Computed values

## ordered GaSe0.5S0.5 (space group P3m1)
LDA results
volume per atom: 22 Å³ per atom

## rhombohedral yttrium oxide fluoride
HSE06@PBE results
calculated E_gap: 6.8 eV
measured: band gap 7.2 eV (powder)

## ordered Sc0.5Al0.25In0.25N (space group P2/m), titanium-on-aluminum substitution, 1-in-4 replacement
optB88-vdW results
remark: doubtful: it includes the strain energy of another functional's geometry
ΔE_sub: -0.9 eV

## gallium monophosphide (space group C2/m), neutral native gallium interstitial, biaxially strained by -1% in the (11-20) plane, supercell of 36 atoms, gallium-rich
PBE results
remark: doubtful: it includes the strain energy of another functional's geometry
formation enthalpy: 3.3 eV

## WMoS4 (space group Pmma), sheet, 2 layers
HSE06@PBE results
calculated lowest direct bandgap: 2.194 eV
measured: bulk WMoS4 (alloy, P63/mmc): smallest direct gap 1.85 eV (photoluminescence)

## AlBN2 (space group R3m), (11-20) face, d_slab = 8.5 Å
PBE+D3 results
ionization energy: 5.0 eV

## AlTa (space group P-6m2)
r²SCAN results
N(E) within ~0.2 eV of E_F: 0.442 states/eV per atom
Fermi-surface average of v_F: 6.148 10⁵ m/s

## NiCu (space group Pm-3m), (110) surface, 7.9 Å film
LDA results
net spin moment: 0.2 μB per atom

## RuHfCaSrO6 (space group I-4)
MACE-MPA-0 (machine-learned potential) results
remark: doubtful: the cell and its end members may not have kept one structure
enthalpy of mixing ΔH_mix from the I4/m end members Sr2HfRuO6 and Ca2HfRuO6: 2.674 meV/atom

## barium tellurite (space group P21/m), (001) face, d_slab = 13.5 Å
MACE-MPA-0 (machine-learned potential) results
surface formation energy: 0.2 J/m^2

## ZrHfO3Te, neutral oxygen vacancy defect (site 3 of 3) in a sheet, 24 atoms/cell
PBEsol results
remark: doubtful
E_vac − E_CBM: 4.2 eV

## RbLaF4 (space group R-3m)
LDA results
remark: doubtful
directionally averaged hole effective mass (harmonic mean): 3.528 m₀

## Ge3SiO8 (space group Cmmm), Bi substituting for Ge (site 1 of 2), 1 in 6
rSCAN results
remark: doubtful
total spin moment m_s of the cell: 0.348 μ_B
maximum local spin moment: 0.082 μ_B

## Al2CuNi (space group P4/mmm), platinum-on-nickel substitution, 12.5% Pt doping
PBEsol results
N(E) within ~0.4 eV of E_F: 0.241 states/eV per atom

## ordered MgGa0.5Al1.5O4 (space group C2/m)
HSE06@PBE results
calculated widest band gap in the vicinity of the Fermi level: 5.539 eV
calculated energy of the lowest unoccupied state relative to the highest occupied state: 5.539 eV

## Bi2MnCa (space group P4/nmm), (100) face, d_slab = 9.1 Å
LDA results
remark: not the ground state
N(E) within ~0.2 eV of E_F: 0.733 states/eV per atom
electron spin polarization in an energy window around E_F: 7.43 %
maximum local spin moment: 3.777 μ_B

## AlZr2HfC4 (space group Pmmm)
SevenNet-0 (machine-learned potential) results
K_0: 240 GPa

## CaB6 (space group Pm-3m), (110) surface, 11.7 Å film
r²SCAN results
mean NN distance: 1.853 Å
slab thickness between the outermost nuclei: 10.50 Å
minimum distance between any two atoms: 1.635 Å

## wurtzite AlP (space group P63mc), (10-10) surface, 13.3 Å film
LDA results
E_vac − E_CBM: 4.2 eV

## Sr2Br3I (space group P-6m2)
r²SCAN results
volume per atom: 49 Å³ per atom

## tetragonal titanium(II) hydride, oxygen-on-hydrogen substitution, 6.25% O doping
r²SCAN results
N(E) within ~0.4 eV of E_F: 0.425 states/eV per atom

## Mo (space group Im-3m)
PBEsol results
N(E) within ~0.4 eV of E_F: 0.660 states/eV per atom

## NbTiSi4 (space group F222), (110) face, d_slab = 6.3 Å
rev-vdW-DF2 results
remark: doubtful: it includes the strain energy of another functional's geometry
surface formation energy: 2.6 J/m^2

## ordered Hf0.25Zr0.5Ti0.25N (space group Cmmm), carbon-on-nitrogen substitution (next to 2 Hf, 2 Ti and 2 Zr), 12.5% C doping
r²SCAN results
N(E) within ~0.4 eV of E_F: 0.348 states/eV per atom

## Y2TaNbO8 (space group P-1)
PBE results
directionally averaged hole effective mass (harmonic mean): 3.772 m₀

## arsenous iodide (space group P-31m), 2D sheet, 2L
PBE+D3(BJ) results
E_vac − E_CBM: 4.0 eV

## ordered Sb2Se1.5Te1.5 (space group Pm)
SevenNet-0+D3(BJ) (machine-learned potential) results
volume per atom: 29 Å³ per atom

## MoSeTe (space group P-3m1)
HSE06@PBE results
calculated lowest direct bandgap: 1.729 eV

## VTi5C6 (space group C2/m), (010) face, d_slab = 9.0 Å
r²SCAN results
WF: 3.7 eV

## zinc metatitanate (space group Pna21)
PBE+U results
directionally averaged hole effective mass (harmonic mean): 2.401 m₀

## wurtzite indium mononitride
PBEsol+D3 results
volume per atom: 16 Å³ per atom
measured: volume 15.39 Å³/atom (diffraction)

## GaAl5Te2Se4, 2D sheet
PBEsol results
m_e*: 0.46 m₀